Computed values

* Mg2GeSiO6 [R3], Ga substituting for Mg (site 2 of 2), 1 in 8: DFT (PBE) total spin moment per cell 0.926 μ_B, maximum atom-resolved spin moment 0.379 μ_B
* S2 Se2 Sn1 Zr1 [P2/m]: r2SCAN+rVV10+SOC (remark: doubtful) DOS near E_F (about ±0.2 eV) 0.101 states/eV per atom
* Al1 B1 N1 P1 [Cm]: DFT (PBEsol) shortest interatomic distance 1.561 Å
* Al9 Nb1 Ti2 [C2/m], Hg_Al center (site 1 of 4), 1 in every 18 substituted: r2SCAN meta-GGA substitutional energy 1.50 eV
* Al2NP [P3m1], neutral P vacancy, under -2% of biaxial strain in the (0001) plane (on the ordered crystal's own axes), 36-atom cell: DFT (PBEsol) average nearest-neighbor outward relaxation at the defect site -0.208 Å, largest displacement magnitude among host-lattice atoms 0.332 Å
* aluminium monoxycarbide [P-6m2]: MACE-MPA-0+D3(BJ) (machine-learned potential) formation energy per atom -1.33 eV per atom
* zinc metatitanate [C2/m]: rigid-ion Morse (force field) Voigt–Reuss–Hill shear modulus 80.98 GPa, Hill-averaged Young's modulus 205.9 GPa, highest Gamma-point phonon wavenumber of the calculated cell 836.7 cm-1
* ordered W0.25Mo0.75Te2 [Imm2], neutral Vac_Te center (site 1 of 4), 24-atom supercell, elemental reference states: optB88-vdW (remark: doubtful: it includes the strain energy of another functional's geometry) defect formation enthalpy ΔH_f 2.50 eV
* delta-CdI2O6: PBE+D3(BJ) lattice parameter a 5.620 Å, b-axis lattice constant 5.831 Å, unit-cell edge length c 17.33 Å, D_calc 5.407 g cm⁻³, mean NN distance 1.905 Å, average layer-to-layer distance 8.664 Å; vs expt.: a = 5.582, b = 5.856, c = 17.47 Å (diffraction, on the paper's own axes); CdI2O6 (phase not stated): density 6.43 g/cm³ (298 K)
* WGeSi [Cmcm], neutral Ge-on-Si antisite, 36-atom cell: rSCAN DOS near E_F (about ±0.4 eV) 0.159 states/eV per atom
* ordered NiGe0.5Si0.5 [P21]: DFT (PBEsol) DOS near E_F (about ±0.2 eV) 0.357 states/eV per atom
* Bi1 Li2 Nb1 O6 [R-3], W_Nb center, 1 in every 4 substituted: DFT (PBE) calculated largest energy gap near the Fermi level 0.991 eV, calculated E_LUMO − E_HOMO 0.000 eV